Calculated properties

| formula | symmetry | system | theory | remark | result | observed |
|---|---|---|---|---|---|---|
| Mg3Cd2ZnSe6 | Cm, monoclinic | P at the Se position (site 5 of 6), x_P = 8.33% | HSE03 | - | calculated widest band gap in the vicinity of the Fermi level 1.849 eV; calculated energy separation between the highest filled and lowest empty states 0.000 eV; total magnetization of the cell 1 μ_B; largest local magnetic moment (spin contribution) 0.256 μ_B | - |
| B1 LuS(001) surface | - | film thickness 13.3 Å | r²SCAN+D3(BJ)+SOC | - | electronic DOS in a window of about ±0.2 eV centered on the Fermi energy 0.357 states/eV per atom | - |
| ordered InSe0.5S0.5 | R3m, rhombohedral | 2D sheet, 2 ML | PBE+D3(BJ) | - | energy of cleavage 0.30 J/m^2 | - |
| Hf3W3C5N | P31m, trigonal | - | PET-OMAD-S (machine-learned potential) | - | E_form -0.41 eV/atom | - |
| TiSnS3Se | P3m1, trigonal | neutral antisite Se on the Sn sublattice, relative to the pure elements, supercell of 24 atoms | MACE-MPA-0 (machine-learned potential) | doubtful: it includes the strain energy of another functional's geometry | energy of formation 1.74 eV | - |
| TiN(001) surface | - | film thickness 10.6 Å | DFT-PBEsol | - | work function φ 3.01 eV | TiN (Fm-3m): work function = 3.75 eV |
| Sn5ZnO6 | Pmm2, orthorhombic | 2D sheet, thickness 1 layer | r²SCAN+rVV10 | doubtful | ionization potential (IP) 5.38 eV | - |
| HfZr2N3 | I4/mmm, tetragonal | - | MACE-MPA-0 (machine-learned potential) | - | C44 104.0 GPa | - |
| ScGaS3 | - | 2D sheet | DFT-PBE | doubtful | ionization potential (IP) 7.03 eV | - |
| delafossite AgRhO2 | R-3m | Mn substituting for Ag, 14.3% Mn | DFT-PBE | - | calculated widest band gap in the vicinity of the Fermi level 0.271 eV; calculated energy separation between the highest filled and lowest empty states 0.000 eV | AgRhO2 (R-3m): optical gap = 1.7 eV (the onset of absorption, at an unstated temperature, by diffuse reflectance, on a powder in KBr) |
| ordered W0.75Mo0.25Se2 | P-6m2, hexagonal | neutral vacancy on the Se sublattice (site 3 of 4), relative to the pure elements, supercell of 36 atoms | SevenNet-l3i5 (machine-learned potential) | doubtful: it includes the strain energy of another functional's geometry | energy of formation 2.36 eV | - |
| hexagonal CuS(0001) surface | - | film thickness 5.4 Å | DFT-PBEsol | - | work function φ 4.61 eV | - |